Simulation summary

rMS-RPBEl run on CGeSi [P-3m1] finished: near-Fermi-level density of states (DOS, window half-width ≈ 0.2 eV) = 0.144 states/eV per atom
MS1 run on Ca5B3O9F [Cm, No. 8] finished: calculated bandgap energy = 4.95 eV
r²SCAN run on MnCo2Sn [Fm-3m], +3% uniaxial strain along [110] finished: applied uniaxial stress (σ > 0 for tension) = 6.945 GPa
r2SCAN+D3(BJ) run on C2Cl2FNS [P2_12_12_1, No. 19], +1.2% (001) biaxial strain finished: ΔE vs. the undeformed cell = 0.219 meV/atom, mean in-plane normal stress in the tension-positive convention = 0.148 GPa
HISS run on Zr6C [P-31m, No. 162] finished: near-Fermi-level density of states (DOS, window half-width ≈ 0.2 eV) = 0.462 states/eV per atom, G_VRH = 71.09 GPa, Young's modulus (Voigt–Reuss–Hill average) = 176.0 GPa, C11 = 208.6 GPa, C12 = 68.66 GPa, C13 = 59.04 GPa
HSE06 run on orthorhombic tungsten monoboride, +1.2% (001) biaxial strain finished: cell volume per atom = 10.4 Å³ per atom; vs measured: unstrained WB (I41/amd): volume 10.27 Å³/atom (diffraction)
HISS run on Mn4FePtNi4 [P4mm, No. 99], +0.8% (001) biaxial strain finished: near-Fermi-level density of states (DOS, window half-width ≈ 0.2 eV) = 0.190 states/eV per atom, DOS spin polarization near EF = 20.40 %, maximum atom-resolved spin moment = 4.188 μ_B, ΔE vs. the undeformed cell = 0.741 meV/atom, mean in-plane normal stress in the tension-positive convention = 0.935 GPa
DD-r2SCANH run on TiSiO4 (titanium orthosilicate) [I4_1/a, No. 88] finished: calculated lowest direct band-gap energy E_dir = 4.404 eV
AM05 run on MoRuCu [I4mm] finished: near-Fermi-level density of states (DOS, window half-width ≈ 0.2 eV) = 0.887 states/eV per atom, Fermi velocity averaged over the Fermi surface = 2.560 10⁵ m/s
r²SCAN run on CoPt3Ni2Si3 [Imm2, No. 44] finished: cell volume per atom = 13.4 Å³ per atom
mBEEF run on Ba2AlNbO6 (barium aluminum niobate) [Fm-3m, No. 225], +2% (111) biaxial strain finished: calculated lowest direct band-gap energy E_dir = 3.409 eV
PBEsol run on Fe7Pt [I4/mmm] finished: cell volume per atom = 11.8 Å³ per atom
rev-vdW-DF2 run on AuGaTeSe [P4mm] finished: near-Fermi-level density of states (DOS, window half-width ≈ 0.2 eV) = 0.362 states/eV per atom
r2SCAN+rVV10 run on N-niobium pentoxide, -1.5% (100) biaxial strain finished: ΔE vs. the undeformed cell = 5.018 meV/atom, mean in-plane normal stress in the tension-positive convention = -3.807 GPa
PBEsol run on CdZnTe2 [Pm] finished: calculated lowest direct band-gap energy E_dir = 0.844 eV
HSE06 run on Sr3Ga2As4 [C2/c], -0.8% biaxial strain in the (100) plane finished: calculated bandgap energy = 1.37 eV
PBEsol run on Co6PdCu [Pmm2] finished: formation enthalpy = 0.06 eV per atom
GW (G₀W₀@PBEsol) run on NiAs-type titanium monotelluride, under an applied pressure of 4.5 GPa finished: calculated bandgap energy = 0.00 eV
SOGGA11-X run on Y6ScInN8 [P2/m, No. 10] finished: threshold energy for strong absorption (10 per micrometer) = 3.802 eV, power reflection coefficient at 589 nm = 19.33 %, refractive index at a wavelength of 589 nm = 2.569, absorption index k at 589 nm = 0.000, refractive index at a wavelength of 193 nm = 2.606, absorption index k at 193 nm = 1.126
PBEsol run on fergusonite lutetium tantalate [C2/c, No. 15], +2% (100) biaxial strain finished: mh* (harmonic average over directions) = 1.694 m_e, ΔE vs. the undeformed cell = 9.089 meV/atom, mean in-plane normal stress in the tension-positive convention = 6.238 GPa
HSE06 run on B2 CoGa [Pm-3m, No. 221], -0.75% (111) biaxial strain finished: cell volume per atom = 11.3 Å³ per atom; vs measured: unstrained CoGa (Pm-3m): volume 11.98 Å³/atom (diffraction)
r²SCAN run on B2 IrAl [Pm-3m, No. 221], under an applied pressure of 16 GPa finished: near-Fermi-level density of states (DOS, window half-width ≈ 0.2 eV) = 0.207 states/eV per atom, Fermi velocity averaged over the Fermi surface = 5.189 10⁵ m/s
PBEsol run on YCrFeCoC [Pmmm, No. 47] finished: cell volume per atom = 12.0 Å³ per atom
PBEsol run on Pd3ZnO6 [Cmmm, No. 65], under uniaxial strain of -1% in the [010] direction finished: cell volume per atom = 10.8 Å³ per atom